First-principles data

HSE06 hybrid DFT run on Ag₂Cr₂SnS₆ in C2 finished: calculated energy band gap = 1.93 eV
r2SCAN meta-GGA run on IrAgS4 in P2/m finished: ⟨d⟩ from the Ag site to its 4 NNs = 2.420 Å
HSE06 hybrid DFT run on BaScAuTe3 in Cmcm, -0.8% biaxial strain in the (001) plane finished: cell parameter a = 4.353 Å, unit cell dimension b = 14.73 Å, lattice parameter c = 11.26 Å, mass density = 7.011 g/cm³, mean NN distance = 2.902 Å, shortest Sc nearest-neighbour distance = 2.979 Å
r2SCAN meta-GGA run on HfVSb in I4/mmm finished: density of states within about 0.2 eV of the Fermi energy = 0.510 states/eV per atom, Hill-averaged shear modulus GH = 47.76 GPa, Young's modulus (Voigt–Reuss–Hill average) = 127.8 GPa, c11 = 152.4 GPa, c12 = 105.8 GPa, c13 = 113.0 GPa
r2SCAN meta-GGA run on Ba₂Ag₄InGe₃ in P4̄m2 finished: B0 = 60 GPa
PET-OMat-S (machine-learned potential) run on matlockite-type BaFCl in P4/nmm (remark: without LO-TO splitting) finished: highest-frequency Γ mode without LO–TO splitting = 270 1/cm
HSE06 hybrid DFT run on WP2 in Cmc21, +6.75% shear strain between [001] and [100] finished: calculated energy band gap = 0.00 eV [expt.: unstrained WP2 (Cmc21): band gap = 0 eV (a metal, no gap)]
PET-OMAD-S (machine-learned potential) run on Au₃Ni₄In₂ in C2/m, biaxially strained by +2% in the (001) plane, cell otherwise fixed finished: ΔE vs. the undeformed cell = 12.32 meV atom⁻¹, average in-plane stress (tensile positive) = 6.430 GPa
r²SCAN+D3(BJ) run on HfZr3STe7 in P3m1, at 6 GPa finished: density of states within about 0.4 eV of the Fermi energy = 0.287 states/eV per atom
BEEF-vdW run on Fe₃CuO in Pm3̄m finished: B0 = 154 GPa
B3LYP run on CsNa₂TaSe₃S in Cm finished: calculated energy band gap = 3.35 eV
GAM run on NiO₂ (nickel dioxide) in I4₁/amd finished: calculated energy band gap = 0.00 eV
PET-MAD-S 1.6 (machine-learned potential) run on Sn₃GeSe₄ in R3m, -0.5% [0001] uniaxial strain finished: volume = 28.3 Å^3/atom
DFT-LDA run on CdZnSeTe in Cc (remark: doubtful: it includes the strain energy of another functional's geometry) finished: E_f = -0.47 eV/atom
DD-RSH-CAM run on Sn₂TiO₄ in P4₂/mbc, +3% [110] uniaxial strain finished: calculated lowest direct bandgap = 2.466 eV [expt.: unstrained Sn2TiO4 (P42/mbc): band gap = 1.5 eV (powder, surface photovoltage spectroscopy)]
HSE06 hybrid DFT run on Ca₆SnSiO₂ in P4/mmm, biaxially strained by +2.4% in the (110) plane, cell otherwise fixed finished: calculated energy band gap = 0.36 eV
r2SCAN meta-GGA run on InBi (indium bismuthide) in P4/nmm, biaxially strained by +4.5% in the (100) plane, cell otherwise fixed (remark: doubtful) finished: Fermi velocity averaged over the Fermi surface = 4.874 10⁵ m/s
DD-RSH-CAM run on BeCdSiO4 in I-4, on the lattice of BeCdGeO4 finished: calculated lowest direct bandgap = 6.644 eV
GFN1-xTB (tight binding) run on GaAl₄BAs₆ in P3m1 finished: volume = 20.6 Å^3/atom
HSE06+D3 run on NaTaI₆ in C2/m, -2% (010) biaxial strain finished: calculated lowest direct bandgap = 1.794 eV, ΔE vs. the undeformed cell = 2.722 meV atom⁻¹, average in-plane stress (tensile positive) = -0.534 GPa
GW (G₀W₀@r²SCAN) run on SnTeS₄ in P1̄, -0.5% (100) biaxial strain finished: calculated energy band gap = 1.48 eV
r2SCAN meta-GGA run on LaY₂O₄I in P4/mmm finished: electron band mass = 0.81 mₑ
optB86b-vdW run on RuBC in P2₁/m finished: density of states within about 0.4 eV of the Fermi energy = 0.424 states/eV per atom
r²SCAN+SOC run on ZrNbZn₆ in Amm2 finished: calculated energy band gap = 0.00 eV
DFT (PBEsol) run on CrFeIr₂ in Pmmm, +3% (001) biaxial strain (remark: doubtful) finished: mL (most magnetic element) = 0.093 μ_B, ΔE vs. the undeformed cell = 44.24 meV atom⁻¹, average in-plane stress (tensile positive) = 17.47 GPa
DFT (PBEsol) run on Ba₂ZnS₃ in Pnma, +0.8% (001) biaxial strain finished: electron band mass = 0.56 mₑ
HSE12s run on CoAl3 in P63/mmc, +2.25% uniaxial strain along [0001], other dimensions held finished: calculated energy band gap = 0.00 eV
LDA (VWN) run on Mg₂HgZnTe₄ in P3m1 finished: orientationally averaged effective hole mass (harmonic average) = 0.149 mₑ
PET-OMat-S (machine-learned potential) run on TaMo₃Ni₂Co₂ in Fmm2 finished: Hill-averaged shear modulus GH = 89.98 GPa, Young's modulus (Voigt–Reuss–Hill average) = 238.4 GPa, Poisson's ratio (Voigt–Reuss–Hill average) = 0.325, speed of sound (longitudinal, polycrystalline) = 5.620 km s⁻¹, transverse elastic wave velocity in the polycrystal = 2.862 km s⁻¹, Debye temperature (elastic) = 402.9 K
HSE06+D3(BJ) run on Sr₃In₂O₄Te₂ in R3̄m, in the unit cell of Sr₃Bi₂O₄Te₂ finished: calculated energy band gap = 0.00 eV
DFT-LDA run on Rb₃CoH₆ in Fm3̄m finished: calculated lowest direct bandgap = 1.923 eV
DD-r²SCANH run on C₄H₁₂Al₂B₁₂Cl₁₂ in P2₁/c, at a pressure of 3 GPa finished: calculated lowest direct bandgap = 5.679 eV